Calculated properties

PBE predicts that MoWRu4Co2 (P-6m2) (+2% biaxial strain in the (0001) plane) has a lattice constant a of 2.788 angstrom, a c of 16.77 angstrom, a density ρ of 11.80 g/cm3, a mean nearest-neighbour (NN) spacing of 2.608 angstrom, a shortest bond length from Co to its first coordination sphere of 2.573 angstrom and a largest Co–ligand distance in the first coordination shell of 2.788 angstrom. rev-vdW-DF2 gives SnCdO2 (P4mm) a lattice constant a of 3.974 angstrom, a density ρ of 6.274 g/cm3 and a mean nearest-neighbour (NN) spacing of 2.224 angstrom. PBEsol gives AlInCu2O4 (P-6m2) (4 GPa) a lattice constant a of 3.031 angstrom, a c of 23.03 angstrom, a density ρ of 6.035 g/cm3, a mean nearest-neighbour (NN) spacing of 1.882 angstrom, a shortest bond length from In to its first coordination sphere of 2.119 angstrom and a largest In–ligand distance in the first coordination shell of 2.120 angstrom. r2SCAN predicts that SiGe (R3m) has a lattice constant a of 3.924 angstrom, a c of 67.25 angstrom, a density ρ of 3.916 g/cm3 and a mean nearest-neighbour (NN) spacing of 2.390 angstrom. rev-vdW-DF2 gives Al2B2N3As (P-6m2) a lattice constant a of 3.102 angstrom, a c of 13.12 angstrom, a density ρ of 2.924 g/cm3 and a mean nearest-neighbour (NN) spacing of 1.791 angstrom. PBE predicts that PdLi2H4 (I4/mmm) (+3% biaxial strain parallel to (001)) has a lattice constant a of 4.985 angstrom, a c of 5.629 angstrom, a density ρ of 2.952 g/cm3, a mean nearest-neighbour (NN) spacing of 1.824 angstrom, a shortest bond length from Pd to its first coordination sphere of 1.650 angstrom and a largest Pd–ligand distance in the first coordination shell of 1.650 angstrom. PBEsol gives Fe3CoB4 (Pm) a lattice constant a of 3.933 angstrom, a cell length b of 2.964 angstrom, a c of 5.275 angstrom, a density ρ of 7.283 g/cm3, a mean nearest-neighbour (NN) spacing of 1.951 angstrom and a β (conventional cell) of 90.39 deg. PBE predicts that SnGa4O8 (C2/m) (+3% biaxial strain parallel to (100)) has a lattice constant a of 12.08 angstrom, a cell length b of 3.232 angstrom, a c of 10.02 angstrom, a density ρ of 5.428 g/cm3, a mean nearest-neighbour (NN) spacing of 1.936 angstrom and a shortest bond length from O to its first coordination sphere of 1.880 angstrom. PBE predicts that BiSbO2Se2 (Cmmm) has a lattice constant a of 7.453 angstrom, a cell length b of 10.81 angstrom, a c of 3.224 angstrom, a density ρ of 6.657 g/cm3 and a mean nearest-neighbour (NN) spacing of 2.369 angstrom. PBEsol predicts that 21R-SiC has a lattice constant a of 3.081 angstrom, a c of 52.89 angstrom, a density ρ of 3.216 g/cm3 and a mean nearest-neighbour (NN) spacing of 1.886 angstrom. When it is measured, a = 3.08, c = 52.89 Å (21R). When SiC (4H, P63mc) is measured, the density is 3.22 g/cm³ (298 K, from lattice parameters). r2SCAN gives Ru3TiO8 (Immm) (-0.8% biaxial strain parallel to (001)) a lattice constant a of 5.960 angstrom, a cell length b of 6.413 angstrom, a c of 6.518 angstrom, a density ρ of 6.386 g/cm3, a mean nearest-neighbour (NN) spacing of 1.935 angstrom and a shortest bond length from O to its first coordination sphere of 1.882 angstrom. PBE predicts that BiLi2SbO6 (P4/m) (12 GPa) has a lattice constant a of 5.374 angstrom, a c of 3.965 angstrom, a density ρ of 6.389 g/cm3, a mean nearest-neighbour (NN) spacing of 2.041 angstrom, a shortest bond length from Li to its first coordination sphere of 2.326 angstrom and a largest Li–ligand distance in the first coordination shell of 2.326 angstrom. r2SCAN gives η′-Sn5Cu6 (+1.5% biaxial strain parallel to (001)) a lattice constant a of 11.16 angstrom, a cell length b of 7.390 angstrom, a c of 9.706 angstrom, a density ρ of 8.183 g/cm3, a mean nearest-neighbour (NN) spacing of 2.607 angstrom and a shortest bond length from Cu to its first coordination sphere of 2.547 angstrom. In the lab, Sn5Cu6 (C2/c) shows a = 11.022, b = 7.282, c = 9.827 Å (on the paper's own axes). In the lab, unstrained Sn5Cu6 (phase not stated) shows a density of 8.3 g/cm³ (296 K). PBEsol gives Zn3BeTe4 (P3m1) a lattice constant a of 4.199 angstrom, a c of 13.87 angstrom, a density ρ of 5.608 g/cm3 and a mean nearest-neighbour (NN) spacing of 2.554 angstrom. PBE gives BiAgK2 (Cmcm) (ε_[100] = +1.5%, uniaxial) a lattice constant a of 10.95 angstrom, a cell length b of 8.454 angstrom, a c of 6.465 angstrom, a density ρ of 4.385 g/cm3, a mean nearest-neighbour (NN) spacing of 3.265 angstrom and a shortest bond length from Bi to its first coordination sphere of 2.819 angstrom. PBE predicts that ZnCdSeTe (Pm) (+2% biaxial strain parallel to (001)) has a lattice constant a of 7.274 angstrom, a cell length b of 4.446 angstrom, a c of 7.478 angstrom, a density ρ of 5.279 g/cm3, a mean nearest-neighbour (NN) spacing of 2.615 angstrom and a shortest bond length from Se to its first coordination sphere of 2.492 angstrom.